C14H14I6Sn (Cc): theory against experiment

Volume
- calculated, r2SCAN meta-GGA: 17.43 Å³/atom
- calculated, DFT (PBEsol): 16.64 Å³/atom
- calculated, PET-OMAD-S (machine-learned potential): 16.45 Å³/atom
- calculated, HSE06 hybrid DFT: 19.2 Å³/atom
- calculated, SG4: 17.87 Å³/atom
- lab: 16.88 Å³/atom (300 K, diffraction)